formula & symmetry & case & method & remark & result & measured \\
\hline
CoBO3 & R-3c, #167 & - & r²SCAN+U & - & elastic shear modulus 162 GPa; modulus of elasticity 397 GPa & - \\
Nb4GeAs3 & C2, #5 & - & DFT-r2SCAN & - & mass density 7.86 g cm⁻³; energy relative to competing phases 65 meV/atom; cohesive energy 5.42 eV atom⁻¹; electronic density of states at the Fermi level N(EF) 0.50 per eV per atom & - \\
lithium nickel vanadate & Imma, #74 & element: Ni & PBEsol+U+V (U and V by linear response) & - & highest PBEsol+U+V on-site magnetic moment 1.70 Bohr magnetons & - \\
intermetallic Ba3Ca3TlBi2 & P-62m, #189 & element: F & r²SCAN+rVV10 & - & mean binding energy of fluorine in the interstices 5.70 eV atom⁻¹; volume expansion upon F insertion 1.0 %; fluorine uptake in atoms per formula unit 1; energy above competing phases after full F insertion 57 meV/atom; average binding energy Eb of the fluorine filling the structure 5.70 eV & - \\
Cs3AgTe2 (cesium silver telluride) & R-3c, #167 & - & r²SCAN+rVV10 & - & mass density 4.08 g cm⁻³; energy relative to competing phases 39 meV/atom; cohesive energy 2.73 eV atom⁻¹ & - \\
YCrSe3 (yttrium chromium selenide) & Pnma, #62 & - & DFT-r2SCAN & - & formation energy per atom -1.5 eV atom⁻¹ & - \\
Cs2MnPdCl6 (cesium manganese palladium chloride) & I4/mmm, #139 & - & r²SCAN+U+rVV10 & - & cell volume per atom 27 Å³/atom & - \\
KHoS2 (potassium holmium sulfide) & R-3m, #166 & - & DFT-HSE06 & 4f levels left out & computed smallest valence-to-conduction band separation at the same k-point 3.94 eV & - \\
Be2UN2 (beryllium uranium nitride) & P-3m1, #164 & - & DFT-r2SCAN & - & mass density 10.09 g cm⁻³; energy relative to competing phases 105 meV/atom; cohesive energy 5.65 eV atom⁻¹; electronic density of states at the Fermi level N(EF) 0.14 per eV per atom & - \\
WIrSi (tungsten iridium silicide) & Pnma, #62 & - & DFT-r2SCAN & - & elastic shear modulus 109.8 GPa; modulus of elasticity 292 GPa & - \\
Ca4Rh9Pb3B2 & P-6m2 & - & DFT-r2SCAN & - & formation energy per atom -0.5 eV atom⁻¹ & - \\
NaTaH4 (sodium tantalum hydride) & P4/mmm, #123 & - & DFT-r2SCAN & - & formation energy per atom -0.2 eV atom⁻¹ & - \\
Cs2AgF5 (cesium silver fluoride) & C2/m, #12 & - & DFT-r2SCAN & - & energy relative to competing phases 62 meV/atom & - \\
cubic perovskite barium manganite & - & - & DFT-r2SCAN & - & largest atom-resolved magnetic moment 2.44 Bohr magnetons; saturation magnetization 0.00 T; FM stabilisation energy against the most favourable competing order -86 meV per magnetic atom & BaMnO3 (P63/mmc): ordered moment 1.31 μB (for Mn, 1.7 K, neutron powder diffraction) \\
hexachlorobenzene & P-1, #2 & scheme: MBD, parts: molecules & PBE+MBD & - & atomic volume (PBE+MBD) 20.13 Å³/atom; PBE+MBD lattice energy 72.6 kJ/mol & - \\
NaCuTe (sodium copper telluride) & Pnma, #62 & - & r²SCAN+rVV10 & - & K0 48 GPa & - \\